{"formula": "Pt3In", "sg": "I4/mmm", "xc": "DFT (PBEsol)", "atomic volume [Å³ per atom]": 16.0, "measured": "Pt3In (Pm-3m): volume = 15.86 Å³/atom (diffraction)"}
{"formula": "β-lithium nitride", "case": "[11-20]–[1-100] shear strain: +3%", "xc": "DFT-LDA", "hole effective mass (harmonic mean over directions) [m0]": 1.119, "energy difference ΔE with respect to the unstrained lattice [meV atom⁻¹]": 1.082, "shear stress component [GPa]": 1.396}